With PBEsol0, we obtain for La5LuO9 (space group Cm) a computed minimum direct energy gap of 6.113 eV.

Calculations on zincblende cadmium selenide with DFT (r2SCAN) yield a computed minimum direct energy gap of 1.024 eV. Experimentally, it has a band gap of 1.7 eV (zincblende, 300 K).

With DFT (PBEsol), we obtain for Ge2SbScTe5 (space group P3m1) an electron effective mass of 0.34 m_0.

With HSE06@PBE, we obtain for Hg2P3Cl (space group C2/c) (uniaxial strain ∥ [100]: -0.8%) a computed bandgap of 1.68 eV.

With DFT (PBE), we obtain for In2AlP2As (space group P3m1) (0.5 GPa) (remark: doubtful) a direction-averaged optical dielectric constant of 10.99 and a polarization-averaged long-wavelength refractive index of 3.315.

With DFT (PBE), we obtain for Ru (space group I4/mmm) a mean atomic volume of 14.3 Å³ per atom. In experiments on Ru (P63/mmc), the volume is 13.55 Å³/atom (diffraction).

With PET-OMAD-S (machine-learned potential), we obtain for TaNbRu2 (space group P4/mmm) (remark: without LO-TO splitting) an ω_max(Γ) of 215 cm-1.

Calculations on SnZr2CGe2 (space group I-4m2) (-4.5% biaxial strain in the (001) plane, other dimensions held) with LAK yield an electronic DOS in a window of about ±0.2 eV centered on the Fermi energy of 0.376 states/eV per atom, an E(ε) − E(0) of 58.65 meV atom⁻¹ and an average of the two in-plane principal stresses (tension taken as positive) of -9.049 GPa.